| Compound | Symmetry | Case | measured | Method | Result |
|---|---|---|---|---|---|
| cubic lanthanum oxyfluoride | F4̄3m | - | LaOF (R-3m): volume 15.96 Å³/atom (diffraction) | r²SCAN | atomic volume 15.7 Å³ per atom |
| Ta2CO | P3m1 | on the lattice of Ta2CN | - | PBEsol | ρ(300 K) 66.2 μΩ·cm |